Simulation summary

With optB88-vdW, we obtain for ZnSiN2 (P-6m2) a formation energy of 0.4 eV/atom.

With PBE, we obtain for a sheet of Zr2S3Se (remark: doubtful) an electron affinity of 5.4 eV.

With HSE06, we obtain for rutile TiO2 (P42/mnm) (applied [100]–[001] shear of +4.5%) a theoretical smallest direct gap of 3.381 eV. Experiment gives unstrained TiO2 (rutile, P42/mnm) a smallest direct gap of 3.2 eV.

Calculations on ordered In0.4Ga0.4Al0.2As (R3m) with PET-OMat-S (machine-learned potential) (remark: without LO-TO splitting) yield a highest zone-center phonon frequency of 348 cm-1.

Calculations on BN (Fmm2) (-3% uniaxial strain along [010]) with PBE0 yield a theoretical smallest direct gap of 6.654 eV. Experiment gives BN (hexagonal (layered), P63/mmc) a smallest direct gap of 6.42 eV (film, 300 K, photocurrent excitation spectroscopy).

With PBEsol, we obtain for MnRu2Al (I4/mmm) (-3% biaxial strain in the (001) plane) a strain normal to the (001) plane of 3.054 %.

Calculations on FeSi-type MnSi with PBE yield a volume of 12 Å³/atom. Experimentally, it has a volume of 11.82 Å³/atom (diffraction).

Calculations on Si8C7Ge (Pm) (-0.75% uniaxial strain along [010]) with PBEsol yield a lattice constant a of 5.543 Å, a lattice constant b of 3.111 Å, a lattice constant c of 10.51 Å, a density of 3.496 g/cm³, a mean distance to the nearest neighbour of 1.911 Å and a shortest distance from Ge to its first shell of neighbours of 2.189 Å.

With PBEsol, we obtain for Ca2Si2Se3Te3 (Cm) a mean distance from the Si site to its 6 nearest neighbours of 2.804 Å.

With LDA, we obtain for ordered Ga0.25Al0.75N (Cm) (-1.5% (001) biaxial strain) a hole mass (harmonic mean over directions) of 0.688 m_e, an energy relative to the unstrained cell of 5.980 meV/atom and a mean in-plane stress, positive in tension of -6.259 GPa.

With PBEsol, we obtain for PbSi4CGe4 (R3m) a theoretical band gap of 0.0 eV.

Calculations on Li2PtPdZn4 (R-3m) (-2% [11-20] uniaxial strain) with PBEsol yield a density of states within about 0.2 eV of the Fermi level of 0.295 states/eV per atom, an energy relative to the unstrained cell of 0.889 meV/atom and a uniaxial stress, positive in tension of 0.061 GPa.